Al2NP in P3m1, (11-20) surface, 8.6 Å film by GGA-PBE -> calculated lowest direct band-gap energy E_dir 1.123 eV
TiSn2S6 in No. 12, ultrathin sheet, layer count 2 by GLLB-SC -> calculated lowest direct band-gap energy E_dir 1.700 eV
HfGeO4 in No. 65, (100) surface plane, 12.9 Å thick film by LDA -> calculated lowest direct band-gap energy E_dir 1.275 eV
YSc2In2N5 in No. 12 by GGA-PBEsol -> calculated lowest direct band-gap energy E_dir 1.452 eV
wurtzite GaAs in No. 186, (10-10) surface plane, 13.8 Å thick film by PBE0@PBE -> calculated lowest direct band-gap energy E_dir 2.120 eV [observed: bulk GaAs (cubic, F-43m): band gap 1.42 eV (direct)]
Al2Si2O7 in No. 15 by GLLB-SC -> calculated lowest direct band-gap energy E_dir 8.895 eV
MoTe4Br in No. 2, ultrathin sheet, layer count 2 by HSE06@PBE -> calculated lowest direct band-gap energy E_dir 1.402 eV
ordered Ga0.75Al0.25As in No. 156, (11-20) surface plane, 8.0 Å thick film by WC -> calculated lowest direct band-gap energy E_dir 1.696 eV [observed: Ga0.75Al0.25As (alloy, F-43m): band gap 1.81 eV (film, 300 K, direct, reflectivity)]
alpha-quartz GeO2 in P3221 by HSE -> calculated lowest direct band-gap energy E_dir 4.973 eV [observed: band gap 6.6 eV (hexagonal, quartz type)]
zinc-blende AlP in F-43m, (110) surface, 17.5 Å film by HSE06@PBE -> calculated lowest direct band-gap energy E_dir 2.327 eV [observed: bulk AlP (F-43m): smallest direct gap 3.6 eV (298 K, at zone centre)]
HfO2 in P42/nmc, (100) surface, 3.6 Å film by GGA-PBEsol -> calculated lowest direct band-gap energy E_dir 3.897 eV [observed: bulk HfO2 (phase not stated): smallest direct gap 5.9 eV]
alpha-KBH4 in No. 216, (110) surface plane, 9.5 Å thick film by GGA-PBE -> calculated lowest direct band-gap energy E_dir 5.292 eV
CsKBr2 in R-3m, (11-20) surface, 5.0 Å film by HSE06@PBE -> calculated lowest direct band-gap energy E_dir 5.167 eV
SiO2, (0001) film, about 7 Å thick, with Se for the outermost O by HSE06@PBE -> calculated lowest direct band-gap energy E_dir 3.527 eV
Ba2Te3 in No. 109, (110) surface plane, 4.7 Å thick film by HSE -> calculated lowest direct band-gap energy E_dir 2.051 eV
Ga4AlSb5 in Imm2, (100) surface, 8.8 Å film by GGA-PBE -> calculated lowest direct band-gap energy E_dir 0.727 eV [observed: Al0.2Ga0.8Sb (alloy, F-43m): band gap 0.94 eV (300 K, cast ingot, p-type 8.6e17 to 2.8e18 cm-3, optical)]
CuPt-ordered Ga0.5Al0.5As, (11-20) surface plane, 4.0 Å thick film by HSE06@PBE -> calculated lowest direct band-gap energy E_dir 2.557 eV
AgGaSSe in No. 9 by GGA-PBEsol -> calculated lowest direct band-gap energy E_dir 0.516 eV [observed: AgGaSSe (alloy, I-42d): band gap 2.33 eV (nanostructure, UV-vis absorption edge extrapolation)]
Sn3SSe5 in Cm, sheet, 2 layers by HSE06@PBE -> calculated lowest direct band-gap energy E_dir 1.366 eV [observed: bulk Sn3SSe5 (alloy, P-3m1): optical gap 1.41 eV (300 K, piezoreflectance)]
ordered In0.5Al0.5P in No. 26, (010) surface plane, 13.8 Å thick film by HSE03 -> calculated lowest direct band-gap energy E_dir 2.319 eV [observed: In0.5Al0.5P (alloy, F-43m): smallest direct gap 2.69 eV (film, 5 K)]
1T-SnSe2 in P-3m1 by HSEsol -> calculated lowest direct band-gap energy E_dir 1.467 eV [observed: smallest direct gap 1.62 eV (optical measurement)]
B2 CsI, (110) surface plane, 6.6 Å thick film by HSE -> calculated lowest direct band-gap energy E_dir 4.319 eV [observed: bulk CsI (B2 (CsCl-type), Pm-3m): band gap 6.3 eV]
PbGeO2 in No. 7, ultrathin sheet, layer count 2 by HSE06@PBE -> calculated lowest direct band-gap energy E_dir 3.412 eV
Ge3C in No. 186, (11-20) surface plane, 9.1 Å thick film by GGA-PBE -> calculated lowest direct band-gap energy E_dir 0.238 eV